Calculated properties

Experiment gives unstrained SiO2 (quartz, P3121) a band gap of 9.0 eV (approximate).
Q: What does PBE+D3(BJ) give for α-quartz SiO2 (P3121) (+1.5% biaxial strain in the (0001) plane, other dimensions held)?
A: The computed band gap is 6.8 eV.

Q: What does rSCAN give for a sheet of C (+1% uniaxial strain in its plane, at right angles to a shortest lattice vector)?
A: The work function is 4.4 eV.

Task: estimate the MACE-MPA-0 (machine-learned potential) result for Cu4SiP10 (R3m).
Answer: volume 17 Å³/atom

Task: estimate the PET-OMat-S (machine-learned potential) result for Ta3NbN4 (C2/m).
Answer: transverse speed of sound in a polycrystal 3.660 km/s and elastic Debye temperature 549.4 K

Q: What does MS2 give for AgHg (Pm-3m)?
A: The density of states within about 0.2 eV of the Fermi level is 0.258 states/eV per atom and the mean Fermi velocity is 14.32 10⁵ m/s.

Q: What does PBE give for BaHfAl4 (F-43m) (ε_biax = +2% in the (111) plane, all other strains zero)?
A: The density of states within about 0.2 eV of the Fermi level is 0.739 states/eV per atom and the mean in-plane stress, positive in tension is 2.748 GPa.

Task: estimate the revPBE result for GeSiO4 (Fmmm).
Answer: mean electron mass 0.57 m_e

Q: What does rev-vdW-DF2 give for ordered In0.5Ga0.5Te (P3m1)?
A: The volume is 33 Å³/atom.

Task: estimate the r2SCAN result for Sr2HgB2O6 (R-3m) (in the unit cell of Ba2HgB2O6).
Answer: mean distance to the nearest neighbour 1.735 Å and mean distance from the Sr site to its 12 nearest neighbours 2.895 Å

Experimentally, Bi2Se3 (R-3m) at ambient pressure has a highest zone-centre phonon of 173 cm⁻¹ (Raman).
Q: What does PBE+D3(BJ) give for rhombohedral Bi2Se3 (R-3m) (under 3 GPa pressure) (remark: without LO-TO splitting)?
A: The top optical phonon is 188 cm-1.

Q: What does PBEsol give for CoGa2O4 (Fd-3m)?
A: The hole mass (harmonic mean over directions) is 3.121 m_e.

Experiment gives SiC (P63mc) a volume of 10.36 Å³/atom (6-layer polytype, diffraction).
Q: What does Tersoff (force field) give for 6H-SiC (P63mc) (started as P63mc (form 2))?
A: The volume is 10 Å³/atom.

Q: What does HSE06@PBE give for chalcopyrite MgSiSb2?
A: The computed band gap is 1.4 eV.

Task: estimate the r²SCAN+rVV10 result for Ca3MgO4 (P4/mmm).
Answer: energy of formation -3.1 eV/atom

Task: estimate the MACE-MPA-0 (machine-learned potential) result for PtCuAl2 (P2/m) (biaxial ε∥ = -3%, (001) plane).
Answer: volume 14 Å³/atom

Task: estimate the PBEsol result for AgCdN (P6_3/mmc) (remark: doubtful).
Answer: lattice constant c 7.234 Å

Task: estimate the LDA result for NbRh2 (P6_422) (under 4.5 GPa pressure).
Answer: density of states within about 0.2 eV of the Fermi level 0.906 states/eV per atom

Q: What does SevenNet-l3i5 (machine-learned potential) give for Cs2AgYI6 (Fm-3m)?
A: The bulk modulus is 18 GPa.

Q: What does r²SCAN+rVV10 give for BiTaC2 (P3m1)?
A: The density of states within about 0.4 eV of the Fermi level is 0.305 states/eV per atom.

Task: estimate the LAK result for wurtzite AlP (P6_3mc) (biaxial ε∥ = -3.6%, (11-20) plane) (remark: without LO-TO splitting).
Answer: top optical phonon 474 cm-1

Q: What does PBEsol give for PbSi3 (C2/m) (remark: doubtful)?
A: The density of states within about 0.2 eV of the Fermi level is 0.076 states/eV per atom.

Task: estimate the SevenNet-l3i5 (machine-learned potential) result for ordered Mg0.25Cd0.25Zn0.5O (P3m1).
Answer: energy of formation -1.6 eV/atom

Q: What does PET-OMat-S (machine-learned potential) give for cubic SrSi2 (ε_biax = -4.5% in the (111) plane, all other strains zero) (remark: without LO-TO splitting)?
A: The top optical phonon is 468 cm-1.

Q: What does revPBE give for an ultrathin sheet of Al2Se2Te (remark: doubtful)?
A: The work function is 4.6 eV.

Q: What does HSE03 give for ordered W0.25Mo0.75S2 (Cm) (uniaxial strain ε = +0.5% along [001])?
A: The computed smallest direct gap is 1.921 eV.

As measured, CaTe (Fm-3m) has an optical gap of 4.1 eV.
Q: What does LDA give for B1 CaTe?
A: The computed band gap is 1.3 eV.

In experiments on unstrained MoN (P63mc), the volume is 10.01 Å³/atom (diffraction).
Task: estimate the PBEsol result for WC-type MoN (P-6m2) (-2% biaxial strain in the (10-10) plane).
Answer: volume 10 Å³/atom

Task: estimate the PET-OMat-S (machine-learned potential) result for HfZrSi8C10 (Cm) (remark: without LO-TO splitting).
Answer: top optical phonon 843 cm-1

Task: estimate the r2SCAN result for Pb3Hf2TiO9 (Pm) (remark: doubtful).
Answer: energy of formation -2.8 eV/atom

Q: What does HSE06@PBE give for ordered Mg0.5Zn0.5Se (R-3m)?
A: The computed band gap is 1.1 eV.

Q: What does RPBE give for an ultrathin sheet of Bi2SeTe2?
A: The electron affinity is 4.5 eV.

Q: What does optB88-vdW give for Nb2VRu3Si3 (Amm2)?
A: The density of states within about 0.2 eV of the Fermi level is 0.826 states/eV per atom.